Simulation summary

| crystal | symmetry | case | method | result | experimental value |
|---|---|---|---|---|---|
| Mg$_{4}$TeSe$_{3}$ | Pm$\bar{3}$m, cubic | - | hybrid DFT (HSE06) | unit cell dimension a 5.597 angstrom; crystallographic density D$_{x}$ 4.372 g/cm3; average nearest-neighbor distance ⟨d$_{NN}$⟩ 2.799 angstrom; shortest Mg–X distance (X in the first shell) 2.799 angstrom; longest center-to-vertex distance in the Mg coordination polyhedron 2.799 angstrom | - |
| 9R-BaRuO3 | R-3m | +1.6% uniaxial strain along [0001] | DFT (r2SCAN) | unit cell dimension a 5.727 angstrom; lattice parameter c 21.90 angstrom; crystallographic density D$_{x}$ 6.880 g/cm3; average nearest-neighbor distance ⟨d$_{NN}$⟩ 2.167 angstrom; shortest Ru–X distance (X in the first shell) 1.987 angstrom; longest center-to-vertex distance in the Ru coordination polyhedron 2.006 angstrom | unstrained BaRuO3 (9R, R-3m): a = 5.75, c = 21.6 Å (ceramic) |
| YScAu$_{2}$Ge$_{2}$ | P3m1, trigonal | +1.6% (0001) biaxial strain | DFT (r2SCAN) | unit cell dimension a 4.444 angstrom; lattice parameter c 7.065 angstrom; crystallographic density D$_{x}$ 9.249 g/cm3; average nearest-neighbor distance ⟨d$_{NN}$⟩ 2.740 angstrom; shortest Sc–X distance (X in the first shell) 2.883 angstrom; longest center-to-vertex distance in the Sc coordination polyhedron 3.540 angstrom | - |
| Ge$_{3}$Si$_{2}$C | P3m1, trigonal | +1.6% (11$\bar{2}$0) biaxial strain | DFT (r2SCAN) | unit cell dimension a 3.755 angstrom; lattice parameter c 9.258 angstrom; crystallographic density D$_{x}$ 4.254 g/cm3; average nearest-neighbor distance ⟨d$_{NN}$⟩ 2.172 angstrom; shortest Ge–X distance (X in the first shell) 2.225 angstrom; longest center-to-vertex distance in the Ge coordination polyhedron 2.466 angstrom | - |
| MgZnPbSnS$_{4}$ | P2/m, monoclinic | - | DFT (r2SCAN) | unit cell dimension a 6.724 angstrom; unit-cell parameter b 3.870 angstrom; lattice parameter c 6.888 angstrom; crystallographic density D$_{x}$ 5.331 g/cm3; average nearest-neighbor distance ⟨d$_{NN}$⟩ 2.688 angstrom; ∠(a, c) of the conventional cell 109.1 deg | - |
| Mg$_{5}$SSe$_{4}$ | Immm, orthorhombic | at a pressure of 8 GPa | DFT (r2SCAN) | unit cell dimension a 3.706 angstrom; unit-cell parameter b 5.244 angstrom; lattice parameter c 18.54 angstrom; crystallographic density D$_{x}$ 4.328 g/cm3; average nearest-neighbor distance ⟨d$_{NN}$⟩ 2.598 angstrom; shortest S–X distance (X in the first shell) 2.550 angstrom | - |
| ilmenite CdSnO$_{3}$ | R$\bar{3}$, rhombohedral | - | DFT (r2SCAN) | unit cell dimension a 5.476 angstrom; lattice parameter c 15.02 angstrom; crystallographic density D$_{x}$ 7.129 g/cm3; average nearest-neighbor distance ⟨d$_{NN}$⟩ 2.087 angstrom; shortest Cd–X distance (X in the first shell) 2.229 angstrom; longest center-to-vertex distance in the Cd coordination polyhedron 2.463 angstrom | a = 5.453, c = 14.96 Å; CdSnO3 (perovskite type, Pnma): density 7.615 g/cm³ (X-ray cell volume) |
| GaO | Imm2, orthorhombic | uniaxially strained by +1% along [010] | DFT (r2SCAN) | unit cell dimension a 3.083 angstrom; unit-cell parameter b 8.232 angstrom; lattice parameter c 4.851 angstrom; crystallographic density D$_{x}$ 4.625 g/cm3; average nearest-neighbor distance ⟨d$_{NN}$⟩ 1.892 angstrom; shortest O–X distance (X in the first shell) 1.892 angstrom | - |
| In$_{2}$Al$_{3}$As$_{4}$Sb | Cm, monoclinic | - | DFT (r2SCAN) | unit cell dimension a 13.85 angstrom; unit-cell parameter b 4.205 angstrom; lattice parameter c 10.28 angstrom; crystallographic density D$_{x}$ 4.649 g/cm3; average nearest-neighbor distance ⟨d$_{NN}$⟩ 2.513 angstrom; ∠(a, c) of the conventional cell 119.2 deg | - |
| ZnIn$_{2}$Se$_{4}$ | P$\bar{4}$2m, tetragonal | -1% (001) biaxial strain | hybrid DFT (HSE06) | unit cell dimension a 5.750 angstrom; lattice parameter c 5.796 angstrom; crystallographic density D$_{x}$ 5.294 g/cm3; average nearest-neighbor distance ⟨d$_{NN}$⟩ 2.519 angstrom; shortest In–X distance (X in the first shell) 2.598 angstrom; longest center-to-vertex distance in the In coordination polyhedron 2.598 angstrom | unstrained ZnIn2Se4 (tetragonal): density 5.443 g/cm³ (calculated from X-ray cell) |
| SeOF$_{2}$ | P1, triclinic | at a pressure of 2 GPa | rVV10 | unit cell dimension a 3.627 angstrom; unit-cell parameter b 4.379 angstrom; lattice parameter c 4.561 angstrom; crystallographic density D$_{x}$ 3.713 g/cm3; average nearest-neighbor distance ⟨d$_{NN}$⟩ 1.720 angstrom; shortest O–X distance (X in the first shell) 1.618 angstrom | - |
| LaTe$_{2}$ | C2/m, monoclinic | - | DFT (r2SCAN) | unit cell dimension a 9.138 angstrom; unit-cell parameter b 5.807 angstrom; lattice parameter c 8.601 angstrom; crystallographic density D$_{x}$ 5.831 g/cm3; average nearest-neighbor distance ⟨d$_{NN}$⟩ 3.122 angstrom; ∠(a, c) of the conventional cell 100.4 deg | LaTe2 (Fe2As structure, P4/nmm): density 6.82 g/cm³ |